{"formula": "AlYN2", "sg": "Pna21, #33", "xc": "mBEEF", "reciprocal of the direction-averaged inverse hole effective mass [m0]": 1.124}
{"formula": "2H-WSe2", "observed": "WSe2 (monolayer, P63/mmc): hole mass 0.45 m_e (monolayer, temperature dependence of Shubnikov-de Haas oscillation amplitude)", "xc": "GFN1-xTB (tight binding)", "reciprocal of the direction-averaged inverse hole effective mass [m0]": 1.083}
{"formula": "Na5H4F", "sg": "C2/m, #12", "xc": "r²SCAN", "reciprocal of the direction-averaged inverse hole effective mass [m0]": 1.747}
{"formula": "TaSr4SbN2O6", "sg": "Amm2, #38", "xc": "r²SCAN", "remark": "doubtful", "reciprocal of the direction-averaged inverse hole effective mass [m0]": 0.953}
{"formula": "RhKSe2", "sg": "P-3m1, #164", "xc": "HSE06", "remark": "doubtful", "reciprocal of the direction-averaged inverse hole effective mass [m0]": 1.149}
{"formula": "TeSePtS6", "sg": "Cm, #8", "xc": "AK13", "reciprocal of the direction-averaged inverse hole effective mass [m0]": 1.202}
{"formula": "BiCdKCl6", "sg": "P312, #149", "xc": "vdW-DF3-opt1", "remark": "doubtful", "reciprocal of the direction-averaged inverse hole effective mass [m0]": 5.728}
{"formula": "Bi2MgBa2", "sg": "Ibam, #72", "xc": "LDA", "reciprocal of the direction-averaged inverse hole effective mass [m0]": 0.342}
{"formula": "MoWSSe3", "sg": "P21/m, #11", "xc": "r2SCAN+D3(BJ)", "reciprocal of the direction-averaged inverse hole effective mass [m0]": 0.862}
{"formula": "HgPdTl2Cl6", "sg": "C2/m, #12", "xc": "rSCAN", "remark": "doubtful", "reciprocal of the direction-averaged inverse hole effective mass [m0]": 1.708}
{"formula": "HgZnCdMgS4", "sg": "I-4, #82", "xc": "TASK", "reciprocal of the direction-averaged inverse hole effective mass [m0]": 0.504}
{"formula": "Ca3MgC6", "sg": "Pm", "xc": "GLLB-SC", "reciprocal of the direction-averaged inverse hole effective mass [m0]": 1.405}
{"formula": "Al2ScYO6", "sg": "Pmn21, #31", "xc": "r²SCAN", "reciprocal of the direction-averaged inverse hole effective mass [m0]": 1.103, "isotropic shear modulus μ (Hill approximation) [GPa]": 126.1, "modulus of elasticity (Hill average) [GPa]": 317.4, "enthalpy of mixing ΔH_mix from the Pnma end members ScAlO3 and YAlO3 [meV/atom]": 15.24, "isotropic Poisson ratio (VRH)": 0.258, "longitudinal sound speed in the polycrystalline material [km/s]": 8.955}
{"formula": "LaBrI2", "sg": "Cmcm, #63", "xc": "r2SCAN+D3(BJ)", "reciprocal of the direction-averaged inverse hole effective mass [m0]": 0.735}
{"formula": "Ni4Ti2Hf2Si3Ge", "sg": "Cm, #8", "xc": "r²SCAN", "reciprocal of the direction-averaged inverse hole effective mass [m0]": 0.780, "enthalpy of mixing ΔH_mix from the R3m end members HfTiNi2Si2 and HfTiNi2Ge2 [meV/atom]": 3.205}
{"formula": "HfCu2S3", "sg": "C2/m, #12", "xc": "PBEsol", "remark": "doubtful", "reciprocal of the direction-averaged inverse hole effective mass [m0]": 0.924}
{"formula": "Mo3S2Se3Te", "sg": "Cm, #8", "case": "two-dimensional structure, 2 layers thick", "xc": "r2SCAN+D3(BJ)-ATM+SOC", "remark": "doubtful", "reciprocal of the direction-averaged inverse hole effective mass [m0]": 1.918}
{"formula": "In6Al2PtO8", "sg": "Fm-3m", "xc": "mBJ", "reciprocal of the direction-averaged inverse hole effective mass [m0]": 1.716}
{"formula": "BiBaBO4", "sg": "C2/m, #12", "xc": "r2SCAN+D3(BJ)-ATM", "remark": "doubtful", "reciprocal of the direction-averaged inverse hole effective mass [m0]": 2.870}
{"formula": "PbInClI2", "sg": "Cmcm, #63", "xc": "r2SCAN+rVV10", "reciprocal of the direction-averaged inverse hole effective mass [m0]": 0.646}
{"formula": "NbSe2Cl2", "sg": "P-1", "xc": "rVV10", "reciprocal of the direction-averaged inverse hole effective mass [m0]": 2.128}
{"formula": "AlLiSe2", "sg": "I-42d, #122", "xc": "BEEF-vdW", "reciprocal of the direction-averaged inverse hole effective mass [m0]": 0.606}
{"formula": "CdCaBaPAs", "sg": "Cmc21, #36", "xc": "PBEsol", "reciprocal of the direction-averaged inverse hole effective mass [m0]": 0.285, "isotropic shear modulus μ (Hill approximation) [GPa]": 29.08, "modulus of elasticity (Hill average) [GPa]": 72.29, "isotropic Poisson ratio (VRH)": 0.243, "longitudinal sound speed in the polycrystalline material [km/s]": 4.168}
{"formula": "MoReS4", "sg": "Pm", "case": "sheet, 1 layer", "xc": "r2SCAN+D3(BJ)", "reciprocal of the direction-averaged inverse hole effective mass [m0]": 1.028}